thortveitite-type lutetium pyrosilicate, P = 16 GPa / r²SCAN / mean atomic volume 11.4 A^3/atom [measured: Lu2Si2O7 (C2/m) at ambient pressure: volume 12.51 Å³/atom (293 K, diffraction)]
ordered Zn0.5Hg0.5Se [Cm], uniaxially strained by +1% along [001] / r²SCAN / lowest optical-branch frequency at the BZ center (negative for an imaginary mode) 16.74 cm^-1
ordered ZnS0.25Se0.5Te0.25 [I-42m] / PBEsol (remark: without LO-TO splitting) / top zone-centre optical mode 296 cm^-1
NaLiH4O2BrI [Pm], P = 8 GPa / HSE06 / calculated band gap E_g 5.46 eV
HfZr2S2Se4 [P3m1] / HSE06+D3(BJ) / calculated minimum direct band gap 1.622 eV / harmonic mean of the directional hole effective masses 0.275 m0
Sb4O2S2TeSe [Cm], uniaxial [010] strain of +2%, laterally clamped / GW (G0W0@r2SCAN) / calculated band gap E_g 1.45 eV
LiAlSe2O8 [C2/m] / r2SCAN+D3(BJ) / static relative permittivity 8.0
Hf2RhPt3 [P4mm], same cell size and shape as Hf2RhAu3 / r2SCAN-L / density of states N(E) averaged over approximately E_F ± 0.2 eV 0.880 states/eV per atom
InAl7N5P3 [Pm] / evGW0@r2SCAN / calculated band gap E_g 1.55 eV
GeSi2 [Imma], uniaxially strained by -0.5% along [010] / r2SCAN0 / calculated band gap E_g 1.72 eV
ordered Mg0.4Zn0.6S0.8Te0.2 [R3m], -1.5% (0001) biaxial strain / r²SCAN (remark: without LO-TO splitting) / top zone-centre optical mode 408 cm^-1
hafnium germanate (HfGeO4) [Cmmm], (001) plane strained biaxially by +3%, remaining dimensions unchanged / rMS-RPBEl / strain energy E_s 21.16 meV per atom / ⟨σ_∥⟩ (tension positive) 10.56 GPa
uzonite (tetraarsenic pentasulfide) / HSE06+D3(BJ) / calculated minimum direct band gap 2.737 eV
Ba6Se3TeS2 [C2/m], -3% biaxial strain in the (001) plane, other dimensions held / r²SCAN / calculated band gap E_g 2.01 eV
ordered AgBr0.5I0.5 [P42cm] / evGW@r2SCAN / calculated band gap E_g 3.92 eV
MgMoN2 [P63/mmc] / r²SCAN (remark: without LO-TO splitting) / top zone-centre optical mode 794 cm^-1
Cd2La2CuAgP4 [Cm] / r²SCAN / crystal density 6.029 g/cm3 / mean nearest-neighbour (NN) spacing 2.618 Å / cell length a 15.94 Å / b-axis length 4.226 Å / c-axis length 7.339 Å / β (conventional cell) 117.3 °
La2RuAlO6 [R-3] / HSE03 / magnetization M 0.10 μB per atom
Ba2MgS3 [Immm] / HSE06 / calculated band gap E_g 3.08 eV
Ca3Hf2O7 [I4/mmm] / MGGAC / harmonic mean of the directional hole effective masses 1.402 m0
NaZn2GaO4 [I-42m] / PBEsol+U / Debye temperature from elastic constants 393.0 K
LiNbO3-type ZnSnO3 [R3c], +3% biaxial strain in the (11-20) plane / PBEsol (remark: doubtful) / average electronic part of the relative permittivity 5.171 / directionally averaged long-wavelength refractive index 2.274
Rb3AlGa2Bi3H3 [R3] / r2SCAN+D3(BJ) (remark: doubtful: it includes the strain energy of another functional's geometry) / ΔE_f -0.35 eV/atom
ullmannite-type IrSbSe [P213] / LDA (remark: doubtful: it includes the strain energy of another functional's geometry) / ΔE_f -0.49 eV/atom